1. YScAlInN4 (Cm, No. 8): GGA-PBE volume 12 Å³/atom
2. spinel MgRh2O4 (Fd-3m): LDA (VWN) calculated lowest direct band-gap energy E_dir 1.006 eV
3. tin monoxide, ultrathin sheet, uniaxial ε = -0.5% along the shortest lattice translation: WC IP 5.3 eV
4. ordered Cd0.5Zn0.5S0.25Te0.75 (Cm, No. 8), with the lattice vectors of Mg2Zn2STe3: PBE0@PBE calculated lowest direct band-gap energy E_dir 2.062 eV
5. beta-silicon nitride (P63/m, No. 176), uniaxial [0001] strain of +1%: PBE0@PBE calculated lowest direct band-gap energy E_dir 6.532 eV; vs expt.: unstrained Si3N4 (cubic spinel, Fd-3m): band gap = 4.8 eV (powder, soft X-ray absorption and emission spectroscopy)
6. ordered W0.25Mo0.75S1.25Se0.75 (Pm, No. 6), sheared by +6.75% between the [010] and [001] axes: DFT-LDA calculated lowest direct band-gap energy E_dir 1.156 eV
7. Zr6CP5 (C2/m): GGA-PBE DOS within ~0.4 eV of EF 0.358 states/eV per atom
8. Ag2AuSn (P3m1, No. 156), with the lattice vectors of Ag2CuSn: DFT-LDA (remark: doubtful) DOS within ~0.2 eV of EF 0.297 states/eV per atom
9. Mo5B2Si T2 phase: WC DOS within ~0.4 eV of EF 0.642 states/eV per atom
10. ordered Na0.5Li0.5Cl0.5I0.5 (R3m, No. 160), under 2 GPa: DFT-LDA volume 21 Å³/atom
11. BiRuO3 (R3m): GGA-PBE net spin moment 0.2 μB/atom
12. ordered Ba0.5Sr0.5TiO3 (I4mm, No. 107), under biaxial strain of +2.4% in the (001) plane, other dimensions fixed: GGA-PBEsol calculated lowest direct band-gap energy E_dir 1.754 eV; vs expt.: Ba0.5Sr0.5TiO3 (alloy, Pm-3m): smallest direct gap = 3.96 eV (film, optical transmittance)
13. HfSnSe4 (P-3m1, No. 164): HSE calculated lowest direct band-gap energy E_dir 1.657 eV
14. ordered W0.5Mo0.5O3 (P4cc, No. 103), under biaxial strain of -0.75% in the (001) plane: PBE0@PBE calculated energy gap 3.2 eV
15. CoNiB (Fmmm, No. 69): MACE-MPA-0 (machine-learned potential) frequency of the lowest Γ-point optical mode (negative values denote imaginary frequencies) 124.5 cm^-1
16. berndtite (tin disulfide) (P-3m1, No. 164), sheared by +4.5% between the [11-20] and [1-100] axes: DFT-LDA calculated lowest direct band-gap energy E_dir 1.455 eV; vs expt.: unstrained SnS2 (P-3m1): smallest direct gap = 2.88 eV (optical measurement)